GGA-PBEsol gives ordered MgCd1.5Zn0.5Sc (space group P-4m2) a frequency of the lowest Γ-point optical mode (negative values denote imaginary frequencies) of 51.46 cm⁻¹, a 300 K lattice-scattering resistivity in the basal plane of 12.70 μΩ·cm, a phonon-limited electrical resistivity ρc at 300 K of 11.57 μΩ·cm, an electron-phonon coupling parameter of 0.229 and a mean free path of electrons at 300 K of 12.53 nm.

WC predicts that GaAl2N3 (space group I4/mmm) (at 5 GPa) has a calculated band-gap energy of 2.70 eV. In experiments on GaAl2N3 (alloy, P63mc), the band gap is 4.87 eV (film, optical transmittance and reflectance).

HSE gives CoIrPt4 (space group C2/m) a calculated band-gap energy of 0.00 eV.

MACE-MPA-0+D3(BJ) (machine-learned potential) predicts that Ca3BBiO3 (space group P63/mmc) has a compression modulus of 55 GPa.

r²SCAN predicts that Cs2MgI3Br (space group Immm) has a static dielectric constant ε0 of 8.0.

GGA-PBEsol predicts that ZrTi2Ag (space group P4/mmm) has an electronic density of states near the Fermi level (within about 0.2 eV) of 0.901 states/eV per atom, an average Fermi velocity of 2.383 10⁵ m/s, an isotropic shear modulus μ (Hill approximation) of 46.50 GPa, a Young's modulus (Voigt–Reuss–Hill average) of 122.9 GPa, a c11 of 193.3 GPa and a c12 of 49.51 GPa.

GGA-PBEsol predicts that TaTi3Mo4 (space group Pmmm) has a ΔEf of -0.08 eV per atom.

r²SCAN predicts that PdAuIn2 (space group P-3m1) (+3% biaxial strain in the (0001) plane) (remark: without LO-TO splitting) has a highest-frequency Γ mode without LO–TO splitting of 201 cm⁻¹.

GGA-PBEsol gives Pd5Au2Cu (space group I4/mmm) a frequency of the lowest Γ-point optical mode (negative values denote imaginary frequencies) of 64.17 cm⁻¹, a 300 K lattice-scattering resistivity in the basal plane of 5.080 μΩ·cm, a phonon-limited electrical resistivity ρc at 300 K of 6.308 μΩ·cm, an electron-phonon coupling parameter of 0.171 and a mean free path of electrons at 300 K of 19.22 nm.

EAM (force field) predicts that Ti2CuAl (space group P4/mmm) (remark: doubtful: it relaxed to a cell whose proportions differ from the given one's by over 8%) has a mean atomic volume of 16.1 Å³/atom.

GGA-PBEsol gives ScTiN2 (space group R-3m) a c13 of 135.4 GPa, a c33 of 504.3 GPa, a c44 of 200.0 GPa, a direction-averaged Drude plasma frequency of 5.816 eV, an ωp (basal plane) of 5.812 eV and an ωp ∥ c of 5.823 eV.

PET-OMat-S (machine-learned potential) predicts that Ge2N2O (space group Cmc21) ((001) plane strained biaxially by +1.6%) has a mean atomic volume of 14.7 Å³/atom. In the lab, unstrained Ge2N2O (Cmc21) shows a volume of 13.68 Å³/atom (diffraction).

PET-OMAD-S+D3(BJ) (machine-learned potential) predicts that I2Br (space group P1) has a mean atomic volume of 35.9 Å³/atom.

HSE predicts that CsCl3 (space group R-3m) has a c33 of 30.09 GPa, a c44 of 2.80 GPa, a polycrystalline Poisson's ratio ν (Hill average) of 0.304, a longitudinal acoustic velocity (polycrystalline average) of 2.279 km s⁻¹, a shear sound speed (polycrystalline) of 1.209 km s⁻¹ and a Debye characteristic temperature from elastic data of 124.0 K.

HSE predicts that Pb2AlNbO6 (space group P4/mmm) has a calculated band-gap energy of 1.82 eV.

HSE06+D3 predicts that OF2 (space group I41/amd) (at 1 GPa) (remark: without LO-TO splitting) has a highest-frequency Γ mode without LO–TO splitting of 1068 cm⁻¹.